Calculated properties

[SCAN] LaScB2S6 in R-3: hole mass (harmonic mean over directions) = 0.727 m_e
[MACE-MPA-0+D3(BJ) (machine-learned potential)] HfSiO4 in P2, #3: formation energy = -3.21 eV per atom; vs experiment: HfSiO4 (hafnon (zircon structure), I41/amd): formation enthalpy -2050.6 kJ/mol (298 K, drop solution calorimetry)
[PET-OMAD-S (machine-learned potential)] ordered Ge0.3Si0.7 in Cm, #8, +1.2% uniaxial strain along [100]: energy relative to the unstrained cell = 1.213 meV/atom, uniaxial stress, positive in tension = 1.537 GPa
[r2SCAN] ordered Sc0.5In0.5N in P3m1, #156, +0.75% biaxial strain in the (0001) plane: volume = 15.0 Å³ per atom
[PET-OMat-S (machine-learned potential)] TaCrP8 in C2, #5, +2% biaxial strain in the (001) plane: energy relative to the unstrained cell = 12.15 meV/atom, mean in-plane stress, positive in tension = 5.450 GPa
[HSE06] YScSi2O7 in C2, #5: calculated band gap = 6.61 eV
[r2SCAN] CdHfMoO6 in P312, #149: volume = 12.8 Å³ per atom
[r2SCAN] CaLi5 in P6/mmm, #191: density of states within about 0.2 eV of the Fermi level = 0.539 states/eV per atom
[PET-OMat-S+D3(BJ) (machine-learned potential)] InP in R-3m, #166: volume = 25.7 Å³ per atom; vs experiment: InP (F-43m): volume 25.41 Å³/atom (diffraction)
[GW (G0W0 from PBEsol)] BAlN2 in P-4m2, #115, -1.5% biaxial strain in the (001) plane: calculated smallest direct gap = 4.645 eV
[MACE-MPA-0 (machine-learned potential)] Li2PdIn in F-43m (remark: without LO-TO splitting): highest zone-center phonon = 344 cm⁻¹
[HSE03] BiScTe3, sheet: calculated smallest direct gap = 1.736 eV